Simulation summary

- MgCO3 (P321), -2% uniaxial strain along [0001]: DFT (r2SCAN) lowest optical phonon at the zone centre (negative if imaginary) 131.8 cm⁻¹, mean lattice thermal conductivity at 300 K 11.07 W/(m K), lattice thermal conductivity across the c axis at 300 K 11.68 W/(m K), lattice thermal conductivity along the c axis at 300 K 9.857 W/(m K), mean lattice thermal conductivity at 300 K with a single isotope of each element 11.21 W/(m K); vs observed: MgCO3 (R-3c): thermal conductivity = 7.95 W/(m K) (polycrystal, 99% dense, 308 K, measured on a machined disk); unstrained MgCO3 (magnesite, R-3c): thermal conductivity = 5.83 W/(m K), thermal conductivity = 5.82 W/(m K) (298 K, natural)
- orthorhombic Al₃NbO₇ (Cmcm): r²SCAN+D3(BJ)-ATM lowest optical phonon at the zone centre (negative if imaginary) -162.2 cm⁻¹, mean electronic relative permittivity 3.757, long-wavelength refractive index (mean over directions) 1.938
- rhombohedral Ga₇N₂P₂As₃ (R3m), +0.75% equibiaxial strain in (0001): DFT (r2SCAN) lowest optical phonon at the zone centre (negative if imaginary) 39.82 cm⁻¹
- LiAgGa2S4 (I-42m), +2.4% biaxial strain in the (001) plane: HISS lowest optical phonon at the zone centre (negative if imaginary) 68.09 cm⁻¹
- monoclinic HfS₃ (P2₁/m): MACE-MPA-0+D3(BJ) (machine-learned potential) lowest optical phonon at the zone centre (negative if imaginary) 65.48 cm⁻¹
- Hg3Se2Te (P3m1): PET-OMat-S (machine-learned potential) lowest optical phonon at the zone centre (negative if imaginary) 18.71 cm⁻¹
- cubic Ba₂LaSbO₆ (Fm-3m): hybrid DFT (HSE06) lowest optical phonon at the zone centre (negative if imaginary) -114.3 cm⁻¹
- Ge3Si5 (R3m): GFN1-xTB (tight binding) lowest optical phonon at the zone centre (negative if imaginary) 52.37 cm⁻¹